Computed values

When Cd3MgS2Se2 (space group Cm) is calculated with DFT-PBEsol, the lattice constant a is 13.90 Å, the lattice constant b is 4.187 Å, the lattice constant c is 7.230 Å, the density is 4.679 g/cm³, the mean distance to the nearest neighbour is 2.529 Å and the β of the conventional cell is 100.1 °.
We ran DFT-PBEsol on Cd2HgS3 (space group Imm2) and found that its lattice constant a is 4.135 Å, its lattice constant b is 12.39 Å, its lattice constant c is 5.835 Å, its density is 5.795 g/cm³, its mean distance to the nearest neighbour is 2.525 Å and its shortest distance from Cd to its first shell of neighbours is 2.522 Å.
We ran rev-vdW-DF2 on NbTiTe4 (space group P-6m2) (at 4 GPa) and found that its lattice constant a is 3.616 Å, its lattice constant c is 13.22 Å, its density is 7.224 g/cm³, its mean distance to the nearest neighbour is 2.764 Å and its mean distance from the Ti site to its 6 nearest neighbours is 2.746 Å.
Experiment gives SnMn3 (P63/mmc) a = 5.67, c = 4.53 Å (diffraction). When SnMn3 (space group P6_3/mmc) (spin polarisation off) is calculated with DFT-PBE, the lattice constant a is 5.467 Å, the lattice constant c is 4.153 Å, the density is 8.761 g/cm³ and the mean distance to the nearest neighbour is 2.483 Å.
We ran DFT-PBE on GaCr4B2C (space group P6_3/mmc) and found that its lattice constant a is 2.901 Å and its lattice constant c is 22.18 Å.
When AlGaO3 (space group R3m) (+0.8% equibiaxial strain in (11-20)) is calculated with DFT-PBEsol, the lattice constant a is 3.090 Å, the lattice constant c is 17.68 Å, the density is 4.967 g/cm³, the mean distance to the nearest neighbour is 1.894 Å, the shortest distance from O to its first shell of neighbours is 1.777 Å and the longest distance from O to its first shell of neighbours is 2.061 Å.
When Co2Fe2BC (space group Pm) (-1.5% [100] uniaxial strain) is calculated with DFT-PBEsol, the lattice constant a is 4.290 Å, the lattice constant b is 2.854 Å, the lattice constant c is 4.507 Å, the density is 7.594 g/cm³, the mean distance to the nearest neighbour is 1.887 Å and the shortest distance from C to its first shell of neighbours is 1.864 Å.
In the lab, KAsO2 (Pbcm) shows a = 7.151, b = 7.48, c = 5.392 Å (diffraction, on the paper's own axes). We ran DFT-PBEsol on KAsO2 (space group Pbcm) and found that its lattice constant a is 7.160 Å, its lattice constant b is 7.389 Å, its lattice constant c is 5.417 Å, its density is 3.384 g/cm³, its mean distance to the nearest neighbour is 1.978 Å and its shortest distance from As to its first shell of neighbours is 1.711 Å.
We ran PBE+D3(BJ) on ReMo2WS8 (space group P-6m2) and found that its lattice constant a is 3.147 Å, its lattice constant c is 24.02 Å, its density is 6.596 g/cm³ and its mean distance to the nearest neighbour is 2.401 Å.
When WMg (space group Cmmm) (+1.5% equibiaxial strain in (001)) is calculated with DFT-PBEsol, the lattice constant a is 3.394 Å, the lattice constant b is 4.296 Å, the lattice constant c is 4.668 Å, the density is 10.16 g/cm³, the mean distance to the nearest neighbour is 2.738 Å and the shortest distance from Mg to its first shell of neighbours is 2.738 Å.
We ran DFT-PBE on MnLuGe2 (space group Cmmm) and found that its lattice constant a is 5.388 Å, its lattice constant b is 18.35 Å and its lattice constant c is 8.181 Å.
When ordered GaSe0.5S0.5 (space group P6_3mc) (+0.75% equibiaxial strain in (0001)) is calculated with PBE+D3(BJ), the lattice constant a is 3.707 Å, the lattice constant c is 15.62 Å, the density is 4.475 g/cm³, the mean distance to the nearest neighbour is 2.415 Å, the shortest distance from Se to its first shell of neighbours is 2.456 Å and the longest distance from Se to its first shell of neighbours is 2.456 Å.
We ran DFT-PBE on TaTiSi2 (space group Pmm2) and found that its lattice constant a is 3.558 Å, its lattice constant b is 3.781 Å, its lattice constant c is 4.554 Å, its density is 7.725 g/cm³ and its mean distance to the nearest neighbour is 2.604 Å.
We ran DFT-PBEsol on Bi4MnHfCa2 (space group P-4m2) (+1.5% equibiaxial strain in (001)) and found that its lattice constant a is 4.474 Å, its lattice constant c is 10.90 Å, its density is 8.750 g/cm³, its mean distance to the nearest neighbour is 3.075 Å, its shortest distance from Mn to its first shell of neighbours is 2.898 Å and its longest distance from Mn to its first shell of neighbours is 3.164 Å.
When YScSi2O7 (space group C2) (+1.2% biaxial strain in the (001) plane) is calculated with DFT-r2SCAN, the lattice constant a is 6.797 Å, the lattice constant b is 8.783 Å, the lattice constant c is 4.631 Å, the density is 3.710 g/cm³, the mean distance to the nearest neighbour is 1.728 Å and the shortest distance from Sc to its first shell of neighbours is 2.124 Å.
We ran DFT-PBE on CoTb2Si2 (space group C2/m) and found that its lattice constant a is 10.52 Å, its lattice constant b is 4.143 Å, its lattice constant c is 10.03 Å and its β of the conventional cell is 119.4 °.
We ran DFT-PBE on NbTaLi2O6 (space group R-3) and found that its lattice constant a is 5.208 Å, its lattice constant c is 13.85 Å, its density is 5.875 g/cm³, its mean distance to the nearest neighbour is 1.998 Å, its shortest distance from O to its first shell of neighbours is 1.996 Å and its longest distance from O to its first shell of neighbours is 2.006 Å.
When MgZnGe2O6 (space group R3) (+1% biaxial strain in the (0001) plane) is calculated with DFT-PBEsol, the lattice constant a is 5.019 Å, the lattice constant c is 13.74 Å, the density is 5.499 g/cm³, the mean distance to the nearest neighbour is 1.913 Å, the shortest distance from Zn to its first shell of neighbours is 1.998 Å and the longest distance from Zn to its first shell of neighbours is 1.998 Å.
In the lab, LaH2 (Fm-3m) shows a = 5.663 Å (fluorite) and a density of 5.14 g/cm³ (fcc). When fluorite-type lanthanum dihydride is calculated with DFT-PBEsol, the lattice constant a is 5.595 Å, the density is 5.343 g/cm³, the mean distance to the nearest neighbour is 2.423 Å, the shortest distance from H to its first shell of neighbours is 2.423 Å and the longest distance from H to its first shell of neighbours is 2.423 Å.
We ran rev-vdW-DF2 on SnPbSSe (space group Pm) and found that its lattice constant a is 4.380 Å, its lattice constant b is 4.193 Å, its lattice constant c is 11.73 Å, its density is 6.739 g/cm³, its mean distance to the nearest neighbour is 2.736 Å and its β of the conventional cell is 90.36 °.
We ran DFT-PBEsol on PtPdSi2 (space group Pmn21) and found that its lattice constant a is 3.538 Å, its lattice constant b is 5.561 Å, its lattice constant c is 6.007 Å, its density is 10.05 g/cm³, its mean distance to the nearest neighbour is 2.428 Å and its shortest distance from Si to its first shell of neighbours is 2.420 Å.
We ran DFT-PBE on ordered Hf0.25Ti0.75Si (space group Pm) (+3% [010] uniaxial strain) and found that its lattice constant a is 5.061 Å, its lattice constant b is 3.791 Å, its lattice constant c is 6.556 Å, its density is 5.735 g/cm³, its mean distance to the nearest neighbour is 2.535 Å and its shortest distance from Si to its first shell of neighbours is 2.444 Å.
When Al2In2S3Se (space group Pm) (-0.75% equibiaxial strain in (010)) is calculated with DFT-PBEsol, the lattice constant a is 4.504 Å, the lattice constant b is 3.811 Å, the lattice constant c is 10.21 Å, the density is 4.346 g/cm³, the mean distance to the nearest neighbour is 2.431 Å and the shortest distance from Se to its first shell of neighbours is 2.621 Å.
When TaWSe2Te2 (space group P-6m2) is calculated with rev-vdW-DF2, the lattice constant a is 3.493 Å, the lattice constant c is 13.50 Å, the density is 9.059 g/cm³, the mean distance to the nearest neighbour is 2.675 Å, the shortest distance from Se to its first shell of neighbours is 2.614 Å and the longest distance from Se to its first shell of neighbours is 2.614 Å.